DFT results

* cinnabar-type HgSe (P3221), +1.5% biaxial strain in the (11-20) plane: DFT (LDA) (remark: without LO-TO splitting) top zone-centre optical mode 209 cm⁻¹ [measured: unstrained HgSe (F-43m): highest zone-centre phonon = 133 cm⁻¹ (90 K, Raman scattering)]
* ordered Ge₀.₆₂₅Si₀.₃₇₅ (#160), +1.2% uniaxial strain along [11-20]: DFT-HSE06 lowest zone-center optical phonon frequency (negative if imaginary) 62.91 cm⁻¹
* AlN₃Sc₂ (#139), +1% biaxial strain in the (001) plane: MACE-MPA-0 (machine-learned potential) energy relative to the unstrained structure 2.165 meV atom⁻¹, average in-plane normal stress (+ tensile, − compressive) 3.164 GPa
* S₆SnZr₂ (#12): SevenNet-l3i5+D3(BJ) (machine-learned potential) formation enthalpy -1.25 eV/atom
* ordered Na₀.₅Li₀.₅O (#194): DFT-r2SCAN a 3.274 angstrom, unit cell dimension c 8.652 angstrom, density ρ 2.561 g/cm³, ⟨d_NN⟩ 1.855 angstrom
* As₂S₅SeSn₃ (#1), +1% biaxial strain in the (010) plane: DFT-PBEsol energy relative to the unstrained structure 0.614 meV atom⁻¹, average in-plane normal stress (+ tensile, − compressive) 0.393 GPa
* ordered PtSi₀.₂₅Ge₀.₇₅ (#160), on the lattice of Sn4SiGe3: v2-sregTM (remark: doubtful: a control may not isolate what it is meant to, or may not be quite as described) DOS near E_F (about ±0.2 eV) 0.290 states/eV per atom
* K2GaScO4 (P2/m): HISS+SOC theoretical band gap 6.07 eV
* ordered Ta₁.₅Nb₂.₅Pt (#38): DFT-r2SCAN (remark: without LO-TO splitting) top zone-centre optical mode 234 cm⁻¹
* PtTi₄Zn (#65): DFT-r2SCAN formation enthalpy -0.48 eV/atom
* AlO₄Pt (#65): DFT-HSE06 theoretical band gap 0.00 eV
* Al₃NiPtRu (#99): DFT-r2SCAN electrical resistivity at 300 K 11.0 μΩ cm
* ordered BaAuAgSn₁.₅Ge₀.₅ (#5): DFT-r2SCAN V/N 25.8 Å^3/atom
* Ge₆NbTa₂ (#21): DFT-PBEsol formation enthalpy -0.37 eV/atom
* AgLiTe₂Zn (#156): DFT-PBEsol (remark: doubtful) static dielectric constant 20.2
* BiS₂Te (#5): rVV10 lowest zone-center optical phonon frequency (negative if imaginary) 30.91 cm⁻¹